Computed values

Crystal & Space group & Case & Theory & Remark & Result & experiment \\
\hline
ordered Sn$_{0.25}$Ge$_{0.75}$ & R$\bar{3}$m, rhombohedral & +3% strain along the [11$\bar{2}$0] axis, no transverse cell relaxation & HSE12 & - & density of states within about 0.2 eV of the Fermi level 0.024 states/eV per atom; energy relative to the unstrained cell 8.657 meV/atom; uniaxial stress, positive in tension 3.500 GPa & - \\
Sn$_2$Rh$_2$Sr & I4/mmm, tetragonal & same cell size and shape as SrAg$_2$Sn$_2$ & r²SCAN & - & density of states within about 0.2 eV of the Fermi level 0.724 states/eV per atom; Drude plasma energy (mean over directions) 3.720 eV; Drude plasma energy (in the basal plane) 3.609 eV; Drude plasma energy (along c) 3.931 eV; resistivity times mean free path, ρλ (mean over directions) 15.96 10⁻¹⁶ Ω m²; resistivity times mean free path, ρλ (in the basal plane) 14.24 10⁻¹⁶ Ω m² & - \\
Ir & I4/mmm, tetragonal & - & DFT-LDA & - & density of states within about 0.2 eV of the Fermi level 1.173 states/eV per atom; mean Fermi velocity 6.614 10⁵ m/s & - \\
3R-NbS$_2$ & - & shear strain of +3% between the [11$\bar{2}$0] and [0001] directions & HSE12s & - & density of states within about 0.2 eV of the Fermi level 0.791 states/eV per atom; mean Fermi velocity 2.564 10⁵ m/s & - \\
Ti$_2$Ta$_4$C$_3$ & P31m, trigonal & - & HSE & - & density of states within about 0.2 eV of the Fermi level 0.535 states/eV per atom & - \\
LaN2 & C2/c & - & HSE & - & density of states within about 0.2 eV of the Fermi level 0.463 states/eV per atom & - \\
PtRh2 & P-3m1 & on the lattice of PtPd2 & r2SCAN+rVV10 & - & density of states within about 0.2 eV of the Fermi level 1.661 states/eV per atom; mean Fermi velocity 3.835 10⁵ m/s & - \\
Sn$_2$CGe & P6$_3$mc, hexagonal & - & HSE & - & density of states within about 0.2 eV of the Fermi level 0.122 states/eV per atom & - \\
RuTi$_2$ZrN$_4$ & R3m, rhombohedral & - & HSE & - & density of states within about 0.2 eV of the Fermi level 0.181 states/eV per atom & - \\
ZrTiAg & I4mm & - & DFT-LDA & - & density of states within about 0.2 eV of the Fermi level 0.769 states/eV per atom; mean Fermi velocity 3.086 10⁵ m/s & - \\
ZrSi2 & P6222 & - & DFT-LDA & - & density of states within about 0.2 eV of the Fermi level 0.467 states/eV per atom & - \\
ordered Sn$_{0.4}$Si$_{0.1}$Ge$_{0.5}$ & Cm, monoclinic & - & r²SCAN & - & density of states within about 0.2 eV of the Fermi level 0.015 states/eV per atom & - \\
isoferroplatinum (Pt$_3$Fe) & - & - & SCAN & not the ground state & density of states within about 0.2 eV of the Fermi level 0.714 states/eV per atom; mean Fermi velocity 4.372 10⁵ m/s; spin polarisation near the Fermi level -15.96 %; largest spin moment on one atom 3.532 μB & ordered moment 3.3 μB (for Fe, neutron diffraction) \\
AlMoOCl$_4$ & C2/m, monoclinic & - & r²SCAN & - & density of states within about 0.2 eV of the Fermi level 0.294 states/eV per atom; spin polarisation near the Fermi level -57.74 % & - \\
LaZrAg2Sb2 & P-3m1 & - & r²SCAN & - & density of states within about 0.2 eV of the Fermi level 0.489 states/eV per atom; Drude plasma energy (mean over directions) 3.078 eV; Drude plasma energy (in the basal plane) 2.727 eV; Drude plasma energy (along c) 3.681 eV; resistivity times mean free path, ρλ (mean over directions) 22.52 10⁻¹⁶ Ω m²; resistivity times mean free path, ρλ (in the basal plane) 29.81 10⁻¹⁶ Ω m² & - \\
Ni$_2$W & Immm, orthorhombic & - & HSE & - & density of states within about 0.2 eV of the Fermi level 0.395 states/eV per atom; mean Fermi velocity 6.241 10⁵ m/s; shear modulus (Hill average) 116.8 GPa; Young's modulus (Hill average) 307.4 GPa; Poisson's ratio (Hill average) 0.316; longitudinal speed of sound in a polycrystal 5.597 km/s & - \\
PtRuZrSc & F$\bar{4}$3m, cubic & - & SOGGA & - & density of states within about 0.2 eV of the Fermi level 0.737 states/eV per atom; mean Fermi velocity 4.438 10⁵ m/s & - \\
Ta2NbGe2 & P4/mbm & - & MS-PBEl & - & density of states within about 0.2 eV of the Fermi level 0.550 states/eV per atom & - \\
TlNb$_8$ & Fmmm, orthorhombic & same cell size and shape as Nb$_8$Al & r²SCAN & - & density of states within about 0.2 eV of the Fermi level 0.846 states/eV per atom & - \\
ordered Mg$_{0.5}$Cd$_{0.5}$Sc & P4/mmm, tetragonal & same cell size and shape as MgSc$_2$In & GGA-PBEsol & - & density of states within about 0.2 eV of the Fermi level 1.132 states/eV per atom; mean Fermi velocity 2.921 10⁵ m/s; Drude plasma energy (mean over directions) 3.949 eV; Drude plasma energy (in the basal plane) 4.065 eV; Drude plasma energy (along c) 3.706 eV; resistivity times mean free path, ρλ (mean over directions) 12.30 10⁻¹⁶ Ω m² & - \\
L12 FeNi$_3$ & - & uniaxially strained by -3% along [110] & HSE & - & density of states within about 0.2 eV of the Fermi level 0.198 states/eV per atom; spin polarisation near the Fermi level 6.12 %; largest spin moment on one atom 3.559 μB; energy relative to the unstrained cell 9.714 meV/atom; uniaxial stress, positive in tension -9.332 GPa & unstrained FeNi3 (Cu3Au type (L1_2), Pm-3m): ordered moment 2.97 μB (for Fe, 298 K, neutron diffraction and magnetization) \\
GaTi$_2$O & R3m, rhombohedral & - & vdW-DF3-opt1 & - & density of states within about 0.2 eV of the Fermi level 0.683 states/eV per atom; mean Fermi velocity 2.004 10⁵ m/s & - \\
AuMgNaF$_6$ & P312, trigonal & - & GGA-PBEsol & doubtful: a missing or small moment may come from starting with too little spin, or none & density of states within about 0.2 eV of the Fermi level 1.135 states/eV per atom & - \\
NiMnO$_2$ & Cmmm, orthorhombic & - & r²SCAN & doubtful & density of states within about 0.2 eV of the Fermi level 0.397 states/eV per atom; spin polarisation near the Fermi level 30.33 %; largest spin moment on one atom 4.310 μB & - \\
LaCoSi2 & Cmcm & - & HSE & - & density of states within about 0.2 eV of the Fermi level 0.291 states/eV per atom; spin polarisation near the Fermi level -33.87 %; largest spin moment on one atom 1.773 μB & - \\
L12 MnZn3 & Pm-3m & - & GGA-PBEsol & not the ground state & density of states within about 0.2 eV of the Fermi level 0.556 states/eV per atom; mean Fermi velocity 4.674 10⁵ m/s; spin polarisation near the Fermi level -15.24 %; largest spin moment on one atom 2.608 μB & MnZn3 (α): ordered moment 2.5 μB (for Mn, neutron diffraction) \\
In$_3$B$_2$As$_4$Sb & R3m, rhombohedral & - & r²SCAN & doubtful & density of states within about 0.2 eV of the Fermi level 0.037 states/eV per atom & - \\
InTe & Fm$\bar{3}$m, cubic & uniaxially strained by -1% along [111] & MS2 & - & density of states within about 0.2 eV of the Fermi level 0.452 states/eV per atom; mean Fermi velocity 10.23 10⁵ m/s; energy relative to the unstrained cell 0.386 meV/atom; uniaxial stress, positive in tension -0.352 GPa & - \\
AlLa$_3$O & Pm$\bar{3}$m, cubic & - & PBEsol+D3(BJ) & - & density of states within about 0.2 eV of the Fermi level 0.567 states/eV per atom & - \\
Sn$_2$Si$_7$C & R3m, rhombohedral & - & HSE & - & density of states within about 0.2 eV of the Fermi level 0.045 states/eV per atom & - \\
Sn$_2$Au & Pnnm, orthorhombic & - & BEEF-vdW & doubtful: it relaxed to a cell whose proportions differ from the given one's by over 8% & density of states within about 0.2 eV of the Fermi level 0.384 states/eV per atom & - \\
PtSrGe$_3$ & I4mm, tetragonal & - & BEEF-vdW & - & density of states within about 0.2 eV of the Fermi level 0.354 states/eV per atom & - \\